Simulation summary

1. 2H-zinc monosulfide, pressurized to 10 GPa: Stillinger-Weber (force field) atomic volume 18.4 Å3/atom [expt.: ZnS (P63mc) at ambient pressure: volume = 19.81 Å³/atom (diffraction)]
2. ordered In0.5Al0.5P0.5Sb0.5 (P3m1, No. 156): LAK (remark: doubtful: it includes the strain energy of another functional's geometry) E_form -0.25 eV atom⁻¹
3. CNbZr (R3m, No. 160): PET-MAD-S 1.6 (machine-learned potential) (remark: without LO-TO splitting) highest optical phonon frequency at Γ 580 cm-1
4. Y4P3S (Pm-3m): PBEsol density of states within about 0.4 eV of the Fermi energy 0.202 states/eV per atom, G_Hill 64.86 GPa, aggregate Young's modulus Y (VRH) 158.8 GPa, frequency of the highest optical mode at Γ in the computed cell 298.2 cm-1, mixing energy relative to YS and YP in the Fm-3m structure -59.43 meV per atom, polycrystalline Poisson's ratio ν (Hill average) 0.224
5. ordered In0.5Al0.5Sb (P-4m2, No. 115), with the lattice vectors of GaAlSb2: LDA calculated minimum direct band gap 0.976 eV
6. indium trifluoride (R-3c, No. 167): PBEsol density ρ 4.679 g/cm3, mean nearest-neighbour (NN) spacing 2.073 Å, a 5.410 Å, lattice constant c 14.44 Å, average In-site bond length (6 nearest neighbors) 2.073 Å [expt.: density = 4.39 g/cm³ (hexagonal, 298 K), a = 5.41, c = 14.377 Å (diffraction)]
7. NiRu (P4/mmm, No. 123): PBEsol elastic stiffness coefficient c13 227.3 GPa, elastic stiffness coefficient c33 372.4 GPa, elastic stiffness coefficient c44 195.5 GPa, polycrystalline Poisson's ratio ν (Hill average) 0.300, longitudinal sound velocity v_l (polycrystalline) 6.462 km/s, transverse sound velocity v_t of the polycrystalline aggregate 3.457 km/s
8. sodium hydride (Fm-3m, No. 225): PET-OMAD-S (machine-learned potential) (remark: without LO-TO splitting) highest optical phonon frequency at Γ 481 cm-1 [expt.: highest zone-centre phonon = 500.3 cm⁻¹ (powder, zone-centre TO phonon)]